Simulation summary

Compound & Space group & Case & Method & Remark & Result & measured \\
\hline
Cu3Co & P4/mmm & - & GGA-PBEsol & - & average DOS within approximately ±0.2 eV of the Fermi level 0.841 states/eV per atom; Fermi velocity averaged over the Fermi surface 3.047 10⁵ m/s; electron spin polarization in an energy window around E$_{F}$ -60.67 %; maximum local spin moment 1.350 μ_B & - \\
Al$_{2}$GaIn$_{3}$N$_{6}$ & P3m1, trigonal & +1.5% uniaxial strain along [1-100] & GGA-PBEsol & - & average transverse strain -0.404 % & - \\
MoVS4 & P-6m2 & at 0.5 GPa & vdW-DF-cx & - & average DOS within approximately ±0.2 eV of the Fermi level 0.327 states/eV per atom; electron spin polarization in an energy window around E$_{F}$ -36.12 %; maximum local spin moment 0.752 μ_B & - \\
SnPSe3 & P21/c & -1% uniaxial strain along [100] & GGA-PBE & - & atomic volume 27.1 Å^3/atom & unstrained SnPSe3 (P21/c): volume = 25.23 Å³/atom (diffraction) \\
gallium monoselenide & Fm$\bar{3}$m, cubic & - & GGA-PBE & - & average DOS within approximately ±0.2 eV of the Fermi level 0.434 states/eV per atom & - \\
Al$_{2}$CS & R3m, rhombohedral & -3.6% biaxial strain in the (0001) plane, other dimensions held & GGA-PBE & without LO-TO splitting & highest Γ-point phonon frequency 745 1/cm & - \\
titanium aluminium carbide 312 MAX phase & - & -2% biaxial strain in the (0001) plane & PET-OMAD-S (machine-learned potential) & - & atomic volume 12.1 Å^3/atom & - \\
Ba$_{2}$CuSe$_{3}$ & P$\bar{6}$, hexagonal & - & GGA-PBEsol & - & magnetization M 0.13 μB/atom & - \\
AlN$_{6}$Sc$_{2}$Y$_{3}$ & P3m1, trigonal & P3m1 order with 21% unlike pairs & PET-MAD-S 1.6 (machine-learned potential) & - & atomic volume 12.5 Å^3/atom & - \\
ordered Mg$_{0.5}$Zn$_{0.5}$O & R$\bar{3}$m, rhombohedral & +2% uniaxial strain along [1-100] & GGA-PBE & - & atomic volume 10.0 Å^3/atom & - \\
SSeTi & C2/m, monoclinic & - & PBE+D3(BJ) & - & atomic volume 19.3 Å^3/atom & - \\
Sr2AlNbO6 & P4/mmm & -0.8% biaxial strain in the (001) plane & CHGNet 0.3.0+D3(BJ) (machine-learned potential) & - & strain energy E$_{s}$ 1.931 meV per atom; half-trace of the in-plane stress tensor (compression negative) -3.184 GPa & - \\
NaO$_{5}$V$_{2}$ & Pmmn, orthorhombic & started as Pmmn & r²SCAN+rVV10 & - & calculated band gap E$_{g}$ 0.53 eV & optical gap = 0.9 eV (single crystal, 300 K, ellipsometry) \\
zinc-blende aluminium nitride & - & - & GW (G0W0 from PBE) & - & calculated minimum direct band gap 5.424 eV & AlN (F-43m): smallest direct gap = 5.93 eV (film, spectroscopic ellipsometry) \\
monoclinic HfO2 & P21/c & - & r²SCAN & - & E$_{f}$ -3.93 eV atom⁻¹ & formation enthalpy = -1145 kJ/mol (298 K, Barin thermochemical tables) \\
InSbTe$_{3}$ & - & 2D form, +1.6% biaxial strain in its plane & MS2 & doubtful & ionization potential 5.45 eV & - \\